Crystal  System  Method  Calculated direct gap E$_g$,dir [eV]  Total energy per atom referenced to zero strain [meV atom⁻¹]  Shear component of the stress tensor [GPa]  expt.
β-tridymite SiO$_2$  shear strain of +1.2% between the [1$\bar{1}$00] and [0001] directions  hybrid DFT (HSE06)  7.185  0.375  0.592  unstrained SiO2 (P42/mnm): optical gap = 8.75 eV (single crystal, 290 K, optical absorption threshold)